Ga3InNAs3 in Pmm2 | r2SCAN | computed energy band gap: 0.00 eV
Mg3SeTe2 in I-4m2 | LDA | θ_D^el: 204.8 K
TaWAl2 in Pm | r2SCAN | cell volume per atom: 15.8 Å^3/atom
Ni2AuCd in P4/mmm, +0.5% uniaxial strain along [100] | r2SCAN+SOC | cell volume per atom: 14.2 Å^3/atom
NiTe2 in Pnnm | WC | near-Fermi-level density of states (DOS, window half-width ≈ 0.2 eV): 0.610 states/eV per atom
Cd3HgF8 in Pm | PBEsol (remark: doubtful) | harmonic mean of the directional hole effective masses: 5.277 m_e
ZrNbAlC in P63mc | LDA | formation energy per atom: -0.67 eV/atom
BeMg3Se4 in I-42m | PET-MAD-S 1.6 (machine-learned potential) | formation energy per atom: -1.31 eV/atom
cesium hexafluorosilicate (Cs2SiF6) in Fm-3m | WC | cell volume per atom: 17.9 Å^3/atom [observed: volume = 19.52 Å³/atom (diffraction)]
TiSiC2 in P3m1 | PBEsol (remark: doubtful) | average electronic part of the relative permittivity: 14.05 | mean phonon thermal conductivity κ_ph at a temperature of 300 K: 89.33 W/(m K) | basal-plane (⊥ c) lattice thermal conductivity at T = 300 K: 105.5 W/(m K) | c-axis κ_lat at 300 K: 56.89 W/(m K) | κ_l,avg (300 K, no isotope scattering): 95.60 W/(m K) | static refractive index n(0) averaged over directions: 3.748
BaCd3O4 in Cmmm | PBEsol+SOC | near-Fermi-level density of states (DOS, window half-width ≈ 0.4 eV): 0.136 states/eV per atom
Hf2GeN in P63/mmc, (0001) biaxial strain, ε_∥ = +2.4%, ε_⊥ = 0 | HSE06 (remark: without LO-TO splitting) | maximum zone-center phonon frequency (no LO-TO splitting): 500 cm^-1
InGa4As2Sb3 in R3m, +1.5% [0001] uniaxial strain | PET-OMat-S (machine-learned potential) (remark: without LO-TO splitting) | maximum zone-center phonon frequency (no LO-TO splitting): 234 cm^-1
Ti2TaW5 in C2/m, +4.5% biaxial strain in the (001) plane, other dimensions held | EAM (force field) | E_strained − E_unstrained: 95.85 meV/atom | average in-plane stress (tensile positive): 19.20 GPa
Hf2SiN in P63/mmc | HSE06 | formation energy per atom: -1.13 eV/atom
VRhZn in P4/nmm, biaxially strained by -3% in the (001) plane | optB88-vdW | cell volume per atom: 13.5 Å^3/atom
manganese telluride (MnTe) in F-43m | r2SCAN | largest on-site spin moment: 4.642 Bohr magnetons [observed: MnTe (NiAs type, P63/mmc): ordered moment = 5 μB (for Mn)]
HfPtRhIn in F-43m | HISS | cell volume per atom: 17.1 Å^3/atom
YCuSn in P63mc | LDA (remark: doubtful: it includes the strain energy of another functional's geometry) | formation energy per atom: -0.67 eV/atom
InGaAt6 in C2 | HSE06+D3(BJ) | formation energy per atom: -0.64 eV/atom
BaAlAs2O8 in P-3m1, constrained to the BaAlP2O8 lattice | r2SCAN | lowest q = 0 optical phonon frequency ν_opt (minus sign if imaginary): -175.3 cm^-1
Ti3Ru2Ga in P4/mmm | vdW-DF-cx | cell volume per atom: 14.5 Å^3/atom
MnFe2Ni in P4/mmm, pressurized to 2.5 GPa | PET-OMat-S (machine-learned potential) (remark: doubtful: it relaxed to a cell whose proportions differ from the given one's by over 8%) | cell volume per atom: 10.5 Å^3/atom
Ag2ZnSiS4 in I-42m | PET-OMAD-S (machine-learned potential) | shear modulus (VRH average): 22.76 GPa | Young's modulus E in the Hill approximation: 61.57 GPa | elastic tensor component C11: 84.67 GPa | elastic tensor component C12: 58.42 GPa | elastic tensor component C13: 60.35 GPa | elastic tensor component C33: 101.2 GPa